Calculated properties

When In substituting for Si in chalcopyrite MgSiAs2 in I-42d (1 in 16) is calculated with r²SCAN, the unit-cell parameter a is 5.937 Å, the c is 10.73 Å, the average nearest-neighbor distance at the 4-coordinate dopant site is 2.599 Å and the atomic volume change ΔΩ/Ω0 is 1.094 %.
We ran r²SCAN on the point defect Pt_Zr in Ruddlesden-Popper ZrBa2O4 (1 out of 5) and found that its unit-cell parameter a is 4.158 Å, its c is 13.46 Å, its average nearest-neighbor distance at the 6-coordinate dopant site is 2.049 Å and its atomic volume change ΔΩ/Ω0 is -1.933 %.
We ran r²SCAN on CdBaSe2O8 in P-1 and found that its unit-cell parameter a is 5.176 Å, its unit-cell parameter b is 5.176 Å, its c is 8.170 Å, its density ρ is 5.043 g/cm³, its average nearest-neighbour interatomic distance is 1.823 Å and its average bond length from Se to its 4 closest atoms is 1.657 Å.
When AlMnScS4 in Imma is calculated with r²SCAN, the unit-cell parameter a is 7.291 Å, the unit-cell parameter b is 7.367 Å and the c is 10.39 Å.
We ran r²SCAN on Ga2Ni3W in P4/mmm and found that its unit-cell parameter a is 2.735 Å, its c is 9.846 Å, its density ρ is 11.26 g/cm³, its average nearest-neighbour interatomic distance is 2.512 Å and its average bond length from W to its 12 closest atoms is 2.667 Å.
We ran GGA-PBEsol on a film with its surfaces parallel to the (11-20) planes of AcNaTe2 (≈9-Å-thick layer, film plane {110} in the underlying cubic frame) and found that its unit-cell parameter a is 7.883 Å, its unit-cell parameter b is 8.169 Å, its average nearest-neighbour interatomic distance is 3.151 Å and its out-of-plane distance between the outermost atoms is 7.256 Å.
When TiWO4 in P2_1 is calculated with r²SCAN, the unit-cell parameter a is 4.876 Å, the unit-cell parameter b is 4.764 Å and the c is 5.253 Å.
We ran r²SCAN on the point defect La_Y in NiRuY2 in P4/mmm (1 out of 16) and found that its unit-cell parameter a is 3.407 Å, its c is 6.727 Å, its average nearest-neighbor distance at the 8-coordinate dopant site is 2.966 Å and its atomic volume change ΔΩ/Ω0 is 0.860 %.
When GaPt5P in P4/mmm is calculated with r²SCAN, the unit-cell parameter a is 3.913 Å and the c is 6.888 Å. Experimentally, it has a = 3.897, c = 6.651 Å (tetragonal).
We ran r²SCAN on Si substituting for Ga (site 3 of 4) in In3Ga5P8 in Fmm2 (10% Si) and found that its unit-cell parameter a is 7.987 Å, its unit-cell parameter b is 7.968 Å, its c is 22.21 Å, its average nearest-neighbor distance at the 4-coordinate dopant site is 2.293 Å and its atomic volume change ΔΩ/Ω0 is -0.265 %.
We ran r²SCAN on Ga substituting for Si (site 2 of 5) in Sn2Si5C6Ge in Cm (20% Ga) and found that its unit-cell parameter a is 11.19 Å, its unit-cell parameter b is 3.232 Å, its c is 10.18 Å, its average nearest-neighbor distance at the 3-coordinate dopant site is 2.006 Å and its atomic volume change ΔΩ/Ω0 is 2.143 %.
We ran r²SCAN on Sb substituting for Se (5-fold site) in MnSe in Amm2 (1 in 12) and found that its unit-cell parameter a is 3.806 Å, its unit-cell parameter b is 11.63 Å, its c is 6.466 Å, its average nearest-neighbor distance at the 5-coordinate dopant site is 2.753 Å and its atomic volume change ΔΩ/Ω0 is 0.194 %.
When Zn3Cd2MgO6 in P31m is calculated with r²SCAN, the unit-cell parameter a is 5.816 Å, the c is 5.395 Å, the density ρ is 5.687 g/cm³, the average nearest-neighbour interatomic distance is 1.992 Å and the average bond length from Cd to its 4 closest atoms is 2.172 Å.
When Heusler AlFe2Mn is calculated with GGA-PBEsol (remark: not the ground state), the unit-cell parameter a is 5.621 Å, the density ρ is 7.239 g/cm³, the average nearest-neighbour interatomic distance is 2.434 Å and the shortest interatomic distance is 2.434 Å. Measurements on it find a = 5.816 Å (L21, 298 K).
We ran r²SCAN on the point defect Nb_Ge in ilmenite-type ZnGeO3 (1 out of 8) and found that its unit-cell parameter a is 5.020 Å, its c is 13.84 Å, its average nearest-neighbor distance at the 6-coordinate dopant site is 2.040 Å and its atomic volume change ΔΩ/Ω0 is 2.056 %.
We ran r²SCAN on Ga2AlPAs2 in C2 and found that its unit-cell parameter a is 5.601 Å, its unit-cell parameter b is 16.78 Å and its c is 5.601 Å.
When the point defect Bi_Cd in CdAs2 in I4_122 (1 out of 8) is calculated with r²SCAN, the unit-cell parameter a is 8.064 Å, the c is 4.839 Å, the average nearest-neighbor distance at the 4-coordinate dopant site is 2.925 Å and the atomic volume change ΔΩ/Ω0 is 3.125 %.
When the point defect Au_Zn in ZnPdY in P31m (1 out of 9) is calculated with r²SCAN, the unit-cell parameter a is 7.315 Å, the c is 3.814 Å, the average nearest-neighbor distance at the 4-coordinate dopant site is 2.854 Å and the atomic volume change ΔΩ/Ω0 is 0.435 %.
When Co2LaAsN in Cmcm is calculated with GGA-PBEsol, the unit-cell parameter a is 3.745 Å, the unit-cell parameter b is 10.90 Å, the c is 6.842 Å, the density ρ is 8.221 g/cm³, the average nearest-neighbour interatomic distance is 2.088 Å and the mean shortest distance from Co to any other atom is 1.825 Å. In experiments on it, a = 3.76, b = 11.167, c = 7.019 Å (300 K, powder X-ray diffraction, on the paper's own axes).
When PBr5 in Pbcm is calculated with GGA-PBEsol, the unit-cell parameter a is 5.874 Å, the unit-cell parameter b is 17.62 Å, the c is 8.407 Å, the density ρ is 3.285 g/cm³, the average nearest-neighbour interatomic distance is 2.324 Å and the shortest interatomic distance is 2.188 Å. Measurements on it find a = 5.62, b = 16.91, c = 8.29 Å (diffraction, on the paper's own axes) and a density of 3.6 g/cm³.
We ran HSE06+D3 on Sn2SSe3 in Pmn2_1 and found that its unit-cell parameter a is 3.773 Å, its unit-cell parameter b is 6.527 Å, its c is 12.67 Å, its density ρ is 5.389 g/cm³, its average nearest-neighbour interatomic distance is 2.636 Å and its average interlayer spacing is 6.336 Å.
We ran GGA-PBEsol on LuLa5O9 in P3m1 and found that its unit-cell parameter a is 3.856 Å and its c is 17.92 Å.
When the point defect Mo_Zr in Ru2NbZr in P4/mmm (1 out of 8) is calculated with r²SCAN, the unit-cell parameter a is 3.135 Å, the c is 6.714 Å, the average nearest-neighbor distance at the 8-coordinate dopant site is 2.886 Å and the atomic volume change ΔΩ/Ω0 is 0.033 %.
We ran HSE on ZnCdMgSe3 in Imm2 and found that its unit-cell parameter a is 4.185 Å, its unit-cell parameter b is 4.189 Å, its c is 17.87 Å, its density ρ is 4.655 g/cm³, its average nearest-neighbour interatomic distance is 2.544 Å and its shortest interatomic distance is 2.493 Å.